{"compound": "rhombohedral Au2In3Sb", "space_group": "R3m", "method": "DFT (r2SCAN)", "DOS within ~0.2 eV of EF [states/eV per atom]": 0.353, "direction-averaged Drude plasma frequency [eV]": 5.842, "ωp (basal plane) [eV]": 5.782, "c-axis unscreened plasma energy [eV]": 5.960, "ρ × λ (directional average) [10⁻¹⁶ Ω m²]": 14.49, "in-plane ρ0 × λ (⊥ c) [10⁻¹⁶ Ω m²]": 14.70}
{"compound": "tetragonal GaHg3Sr", "space_group": "I4mm", "method": "r2SCAN+SOC", "DOS within ~0.2 eV of EF [states/eV per atom]": 0.409}
{"compound": "3R-CuFeO2", "method": "DFT (PBEsol)", "remark": "doubtful: it relaxed to a cell whose proportions differ from the given one's by over 8%", "DOS within ~0.2 eV of EF [states/eV per atom]": 0.776, "average vF [10⁵ m/s]": 1.004, "spin polarization ratio near the Fermi energy [%]": -96.67, "largest local magnetic moment (spin contribution) [Bohr magnetons]": 0.950, "experiment": "ordered moment 4.4 μB (for Fe, by neutron diffraction)"}
{"compound": "tetragonal Cu2FePd", "space_group": "P4mm", "system": "uniaxially strained by -1% along [100]", "method": "DFT (LDA)", "DOS within ~0.2 eV of EF [states/eV per atom]": 0.651, "average vF [10⁵ m/s]": 4.026, "spin polarization ratio near the Fermi energy [%]": -45.58, "largest local magnetic moment (spin contribution) [Bohr magnetons]": 2.646}
{"compound": "trigonal CSiSn6", "space_group": "P3m1", "method": "DFT (PBEsol)", "DOS within ~0.2 eV of EF [states/eV per atom]": 0.316}
{"compound": "TiNiCuAl", "space_group": "F-43m", "method": "HLE17", "DOS within ~0.2 eV of EF [states/eV per atom]": 0.488, "average vF [10⁵ m/s]": 3.014}
{"compound": "hexagonal Ag3Zr", "space_group": "P6_3/mmc", "method": "DFT (PBEsol)", "DOS within ~0.2 eV of EF [states/eV per atom]": 0.838, "Hill shear modulus [GPa]": 18.47, "Young's modulus (Voigt–Reuss–Hill average) [GPa]": 52.76, "elastic stiffness c11 [GPa]": 137.7, "elastic stiffness c12 [GPa]": 132.3, "elastic stiffness c13 [GPa]": 86.85}
{"compound": "hexagonal CrIr3Mn3V", "space_group": "P-6m2", "system": "uniaxially strained by +1% along [11-20]", "method": "hybrid DFT (HSE06)", "remark": "doubtful: the cell isn't fully relaxed", "DOS within ~0.2 eV of EF [states/eV per atom]": 0.897, "energy relative to the unstrained structure [meV atom⁻¹]": -5.192, "σ (uniaxial, tension positive) [GPa]": -4.107}